Simulation summary

formula & space group & system & lab value & functional & remark & ε$_{s}$ \\
\hline
SrCdF4 & P4/mmm & on the lattice of SrPbF4 & - & DFT-PBEsol & doubtful & 27.8 \\
tetragonal indium phosphate (InPO$_{4}$) & I4$_{1}$/amd & - & - & DFT-PBEsol & - & 9.7 \\
baddeleyite-type TiO2 & P21/c & - & TiO2 (rutile, P42/mnm): static permittivity 90 (microwave substrate) & DFT-PBEsol & - & 27.5 \\
cubic HfPtSi & F-43m & +1% equibiaxial strain in (110) & - & DFT-PBE & - & 19.7 \\
corundum-type gallium oxide & - & -1.2% equibiaxial strain in (0001) & Ga2O3 (alpha, corundum, R-3c): static permittivity 18.01 (film, along c, 300 K, infrared ellipsometry with LST relation) & DFT-r2SCAN & - & 13.4 \\
3R-gallium selenide & - & -2% equibiaxial strain in (0001) & unstrained GaSe (phase not stated): static permittivity 9.8 (in the basal plane, IR measurements) & PBE+D3(BJ) & doubtful & 10.0 \\
Li6O2ClBr & P4/mmm & +3.6% uniaxial strain along [001] & - & DFT-PBE & - & 16.9 \\
cubic ordered Ga$_{0.75}$Al$_{0.25}$N & P-43m & uniaxial strain ε = +1% along [111] & - & DFT-PBE & - & 10.4 \\
cubic Be$_{4}$TeO$_{7}$ & F-43m & - & - & DFT-PBEsol & - & 7.4 \\
BaSrZr2O6 & Pmm2 & - & - & DFT-PBEsol & - & 110.7 \\
tetragonal lanthanum copper oxyselenide (LaCuOSe) & P4/nmm & - & - & DFT-PBEsol & - & 20.2 \\
rhombohedral Zn$_{2}$HfSnO$_{6}$ & R3 & - & - & DFT-PBEsol & - & 22.5 \\
2H-tungsten diselenide & - & -4.5% uniaxial deformation along [0001], cell otherwise fixed & unstrained WSe2 (P63/mmc): static permittivity 9 (along c) & PBE+D3(BJ) & - & 14.5 \\
Al3PAs2 & P3m1 & -0.5% biaxial strain in the (0001) plane & - & DFT-PBEsol & - & 11.1 \\
nordenskiöldine (CaB$_{2}$SnO$_{6}$) & - & - & - & DFT-PBE & - & 9.2 \\
4H-zinc sulfide & - & applied [11-20]–[1-100] shear of +4.5% & unstrained ZnS (cubic, F-43m): static permittivity 8.4 & r²SCAN+D4 & - & 8.4 \\